Calculated properties

## tetragonal Sr<sub>2</sub>CaBN<sub>3</sub> (P4/mmm)
r2SCAN meta-GGA results
calculated E<sub>g</sub>: 1.2 eV

## monoclinic PtZr<sub>4</sub>C<sub>2</sub>Cl<sub>3</sub> (C2/m)
r2SCAN meta-GGA results
calculated E<sub>g</sub>: 0.0 eV

## rhombohedral Sn<sub>14</sub>Te<sub>13</sub>S (R3)
HSEsol results
calculated E<sub>g</sub>: 0.3 eV

## LiNdSe2 (R-3m)
DD-RSH-CAM results
remark: 4f levels left out
calculated E<sub>g</sub>: 2.4 eV

## BiTa7V7ReO40 (Cm)
r²SCANh results
calculated E<sub>g</sub>: 3.4 eV

## trigonal calcium zinc antimonide (CaZn<sub>2</sub>Sb<sub>2</sub>) (P-3m1)
HSEsol results
calculated E<sub>g</sub>: 0.5 eV
measured: band gap = 0.26 eV (polycrystal, thermal gap from the Seebeck maximum)

## cubic Hf-Au-In compound HfAuIn (F-43m)
HSE06 hybrid DFT results
calculated E<sub>g</sub>: 0.6 eV

## rhombohedral Ti-Mo-Tc compound Ti<sub>3</sub>Mo<sub>2</sub>Tc<sub>2</sub> (R-3m)
r2SCAN meta-GGA results
calculated E<sub>g</sub>: 0.0 eV